* indium oxide (In<sub>2</sub>O<sub>3</sub>) (P-3): r2SCAN+rVV10 volume 13.9 Å³/atom [experiment: In2O3 (R-3c): volume = 12.61 Å³/atom (diffraction)]
* CsS<sub>2</sub>Ti (Immm): DFT (r2SCAN) (remark: the magnetic order is undecided) magnetic moment 0.00 μB/atom
* H3P7O9 (P1): the Bethe-Salpeter equation (on r2SCAN's bands) binding energy of the lowest singlet exciton by the Bethe-Salpeter equation 2.479 eV, separation of the lowest singlet from the first that isn't dark 516 meV, height of the lowest singlet exciton above the lowest triplet 587.3 meV
* BiGe<sub>3</sub>O<sub>32</sub>RhSn<sub>11</sub> (Fmm2): hybrid DFT (HSE06) density 7.07 g/cm³
* BiSc(BO3)2 (R-3): r2SCANh calculated band gap 4.99 eV
* vanadium pentoxide (V<sub>2</sub>O<sub>5</sub>) (P4/n): r2SCAN+U magnetic moment 0.00 μB/atom
* RbLa7Cu16O32 (P2): r2SCAN+U formation energy -1.73 eV/atom
* zirconium vanadate (ZrV<sub>2</sub>O<sub>7</sub>) (Pa-3): DFT (r2SCAN) formation energy -2.89 eV/atom
* Ce2Ta4C5 (C2/m), (31-3) surface: DFT (r2SCAN) work function 2.94 eV
* O<sub>4</sub>PtV (I4<sub>1</sub>md): DFT (r2SCAN) density 8.29 g/cm³, energy above competing phases 29 meV/atom, cohesive energy 5.25 eV/atom
* Mo<sub>3</sub>O<sub>8</sub>Sr<sub>2</sub> (R3m): the study of doping limits (r2SCAN, against HSE06's band edges) p-type doping limit above the valence-band top 0.41 eV, n-type doping limit below the conduction-band bottom 0.22 eV
* AlF<sub>4</sub>In (Pnma): DFT (r2SCAN) formation energy -3.20 eV/atom
* Al<sub>2</sub>As<sub>4</sub>HgSi (I-4), (100) slab: r2SCAN+rVV10 surface energy 0.78 J/m2
* Al<sub>4</sub>C<sub>4</sub>Th (P-3m1): DFT (r2SCAN) magnetic moment 0.00 μB/atom
* O5RbTaTi (Pnma): hybrid DFT (HSE06) magnetic moment 0.00 μB/atom
* Al<sub>2</sub>CuF<sub>2</sub>Li<sub>3</sub>O<sub>4</sub> (R-3m): DFT (r2SCAN) (remark: no self-trapped carrier was found) hole self-trapping energy 0.00 eV
* gurimite (barium orthovanadate), H interstitial: the study of a defect in HSE06 (with r2SCAN's lattice and size correction) defect's donor level by HSE06, below the conduction-band bottom 1.83 eV, defect's acceptor level by HSE06, above the valence-band top 4.89 eV, defect's deepest level by HSE06, from the nearer band edge 1.83 eV, formation energy of interstitial H⁺ at the valence-band top, from H2 gas, by HSE06 -2.41 eV
* Ba<sub>2</sub>F<sub>7</sub>HMo<sub>2</sub>O<sub>5</sub> (P-1): derived from HSE06, and from the study of self-trapping (r2SCAN, with the carrier's self-interaction removed), with any spin-orbit correction calculated band gap, with any spin-orbit shift, less the depth of the self-trapped hole's level 1.51 eV
* Ca<sub>4</sub>O<sub>9</sub>V<sub>2</sub> (P2<sub>1</sub>/c): DFT (r2SCAN) formation energy -3.08 eV/atom
* GaAl3N4 (I-42m): DFT (r2SCAN) density 4.03 g/cm³, energy above competing phases 19 meV/atom, cohesive energy 5.46 eV/atom
* K<sub>2</sub>Se<sub>14</sub>Zn<sub>13</sub> (P-4m2): r2SCAN+rVV10 volume 23.0 Å³/atom
* YBiV2O8 (I-4m2): DFT (r2SCAN) magnetic moment 0.00 μB/atom
* IrPt3Si2 (I-42d), (105) surface: DFT (r2SCAN) surface energy 2.24 J/m2
* Bi<sub>3</sub>FeO<sub>12</sub>Sr<sub>2</sub> (P-31m): DFT (r2SCAN) magnetic moment 0.00 μB/atom
* FeK<sub>8</sub>S<sub>16</sub>Sb<sub>7</sub> (P-1): r2SCAN+rVV10 bulk modulus 20 GPa
* Cu<sub>17</sub>GaP<sub>9</sub> (I-4m2), (301) slab, slab: large: DFT (r2SCAN) adsorption energy of H2O by r2SCAN -0.42 eV, adsorption energy of NH3 by r2SCAN -0.81 eV, adsorption energy of H2O less that of NH3 by r2SCAN 0.40 eV
* BiLuNa<sub>2</sub>Te<sub>4</sub> (R-3m), (01-15) slab: r2SCAN+rVV10 surface energy 0.46 J/m2
* Al<sub>3</sub>Ca<sub>12</sub>Ga<sub>8</sub>N<sub>36</sub>SbSi<sub>12</sub> (P1): DFT (r2SCAN) magnetic moment 0.00 μB/atom
* scheelite-type sodium perrhenate: G0W0 from r2SCAN calculated band gap by G0W0 6.35 eV
* TiSi2O6 (Pbcn): hybrid DFT (HSE06) calculated band gap 5.11 eV
* CuBO2 (I-42d), (111) surface: r2SCAN+U (remark: may be polar) surface energy 0.98 J/m2
* B<sub>4</sub>N<sub>2</sub>O<sub>3</sub> (P31m), (2-1-12) slab: DFT (r2SCAN) (remark: may be polar) surface energy 1.55 J/m2